DFT results

At the PBEsol level, Hf6PbAs2 (P3, No. 143) shows a heat of formation of -0.53 eV atom⁻¹.
According to LDA, Sc4GeTe3 (Pm-3m, No. 221) has a DOS within ~0.2 eV of EF of 0.437 states/eV per atom.
At the PET-OMAD-S+D3(BJ) (machine-learned potential) level, Hf3Si3N8 (C2, No. 5) shows a frequency of the lowest Γ-point optical mode (negative values denote imaginary frequencies) of 99.80 cm-1.
At the HSE06 level, W6Mo3Cr3C7N5 (P1, No. 1) (ε_biax = -0.5% in the (001) plane) shows an average volume per atom of 9.5 Å³ per atom.
At the BEEF-vdW level, In2Zr2Se3S3 (Pm, No. 6) shows a DOS within ~0.2 eV of EF of 0.528 states/eV per atom.
As measured, unstrained Mn2AlB2 (Cmmm) has a volume of 9.35 Å³/atom (diffraction). According to HISS, Mn2AlB2 MAB phase (uniaxial [001] strain of -1%) (remark: doubtful: the run may have ended in a false, metastable or unconverged electronic or spin state) has an average volume per atom of 8.8 Å³ per atom.
According to PET-OMat-S (machine-learned potential), Mn2Co2Al7 (C2/m) has an average volume per atom of 13.5 Å³ per atom.
At the HLE17 level, CSe2 (P4_2/mnm, No. 136) (1.5 GPa) (remark: doubtful) shows a directional harmonic mean hole mass ⟨1/mh*⟩⁻¹ of 0.825 m0.